Within GLLB-SC, cubic TlO4Cl (F-43m, cubic) is found to have a CBM effective mass of 0.88 m_e.

Within revPBE, TiNbAlC (P63mc) (remark: doubtful: it includes the strain energy of another functional's geometry) is found to have an energy relative to the P-3m1 ordering of -21.47 meV atom⁻¹.

monoclinic VW2CN2 (Cm, monoclinic) (+1.5% biaxial strain in the (010) plane) was studied in PBEsol, where its DOS within ~0.2 eV of E_F equals 0.355 states/eV per atom, its strain energy per atom equals 11.38 meV atom⁻¹ and its ⟨σ_∥⟩ (tension positive) equals 13.03 GPa.

Within optB88-vdW, WC-type NbN (P-6m2) (remark: without LO-TO splitting) is found to have an ω_max(Γ) of 509 cm-1.

hexagonal indium monosulfide (InS) (P63/mmc, hexagonal) was studied in PBEsol0, where its calculated E_gap equals 2.12 eV. In the lab, InS (Pnnm) shows a band gap of 1.9 eV (single crystal, 300 K, optical measurements).

Within PBE, orthorhombic Ru3Ti (Immm, orthorhombic) is found to have a formation enthalpy of -0.10 eV atom⁻¹.

monoclinic Cd2ZnTe3 (Cc, monoclinic) was studied in PBE+D3 (remark: doubtful: it includes the strain energy of another functional's geometry), where its formation enthalpy equals -0.42 eV atom⁻¹.

rhombohedral potassium niobate (R3m, rhombohedral) (at 2 GPa) was studied in SevenNet-0 (machine-learned potential) (remark: without LO-TO splitting), where its ω_max(Γ) equals 568 cm-1. Measurements on KNbO3 (R3m) at ambient pressure find a highest zone-centre phonon of 600 cm⁻¹ (A1(TO) frequency).